Calculated properties

* Au (Fm-3m): PBEsol V/N 17 Å^3/atom; vs experiment: volume 16.88 Å³/atom (293 K, diffraction)
* orthorhombic AuO2 (Cmcm): PBE+D3(BJ) length of lattice vector a 3.044 Å, lattice constant b 10.72 Å, unit-cell parameter c 5.113 Å, density ρ 9.114 g/cm³, ⟨d_NN⟩ 1.991 Å, shortest Au–X distance (X any atom) 1.989 Å
* monoclinic Ti3NiSi4 (Pm): PET-OMat-S (machine-learned potential) formation energy -0.5 eV per atom
* IrPtGeSi (P21/m): PBE DOS near E_F (about ±0.2 eV) 0.152 states/eV per atom
* Mo2S2SeTe (P3m1): r2SCAN calculated lowest direct bandgap 1.234 eV
* Ga3AlP3As (Cm), +0.8% biaxial strain in the (001) plane: PBE V/N 22 Å^3/atom
* cubic BaNiWSnO6 (F-43m): SevenNet-l3i5 (machine-learned potential) softest optical mode frequency at q = 0 (negative if unstable) -140.4 1/cm
* SnPtS4, two-dimensional crystal: PET-OMat-S (machine-learned potential) (remark: without LO-TO splitting) ω_max(Γ) 329 1/cm
* orthorhombic Hf2ZrTiN4 (Cmmm), shear strain of +3.6% between the [001] and [010] directions: PBEsol ⟨d_NN⟩ 2.197 Å, minimum first-shell coordination distance d_min of Hf 2.221 Å, d_max from Hf to its first coordination shell 2.227 Å
* rhombohedral SnSSe (R3m): PBE+D3(BJ) V/N 23 Å^3/atom
* hexagonal La7Pd3 (P6_3mc): optB86b-vdW DOS near E_F (about ±0.4 eV) 1.253 states/eV per atom
* rhombohedral Ga3ScO6 (R3), R3 chemical order, 39% hetero-pairs: PBEsol density ρ 5.702 g/cm³, ⟨d_NN⟩ 1.946 Å, length of lattice vector a 5.086 Å, unit-cell parameter c 27.31 Å
* cubic Li3OCl (Pm-3m), (111) biaxial strain, ε = +0.75%: PBEsol elastic strain energy 0.310 meV atom⁻¹, mean in-plane normal stress in the tension-positive convention 0.973 GPa
* orthorhombic TlGaTeSe (Amm2): PBEsol orientationally averaged effective hole mass (harmonic average) 0.459 m0, ΔE vs. Ima2 order -2.339 meV atom⁻¹
* rhombohedral PtTe (R-3m), (0001) biaxial strain, ε = +2%: PBE+D3(BJ) V/N 23 Å^3/atom; vs experiment: unstrained PtTe (R-3m): volume 22.65 Å³/atom (diffraction)
* trigonal ordered Ge0.875Si0.125 (P3m1), (0001) biaxial strain, ε = +3%: GFN1-xTB (tight binding) (remark: without LO-TO splitting) ω_max(Γ) 299 1/cm
* trigonal ordered Cd0.5Zn0.5O (P3m1), P = 20 GPa: HSE06 calculated lowest direct bandgap 0.361 eV
* MgGeN2 (P21/c), +2% biaxial strain in the (010) plane: RPBE V/N 13 Å^3/atom
* trigonal RuNiCo (P3m1): PBEsol (remark: doubtful) formation energy 0.2 eV per atom
* monoclinic ordered Sb0.5As2.5Ga2 (Cm): PBE density ρ 5.201 g/cm³, ⟨d_NN⟩ 2.517 Å, length of lattice vector a 7.007 Å, lattice constant b 4.047 Å, unit-cell parameter c 17.62 Å, lattice parameter β (conventional cell) 97.75 °
* tetragonal BaCaHf2O6 (P4/mmm): PBEsol formation energy -3.4 eV per atom
* cubic MnS2 (Pa-3): r2SCAN total magnetic moment per atom 0.3 Bohr magnetons per atom
* trigonal HgMg3S3Se (P3m1): PBE orientationally averaged effective hole mass (harmonic average) 0.337 m0, shear modulus (VRH average) 17.22 GPa, E_VRH 46.45 GPa, elastic stiffness constant C11 75.80 GPa, elastic stiffness constant C12 42.74 GPa
* monoclinic Ti3Mo3Si5 (Cm): rSCAN (remark: doubtful: it includes the strain energy of another functional's geometry) formation energy -0.3 eV per atom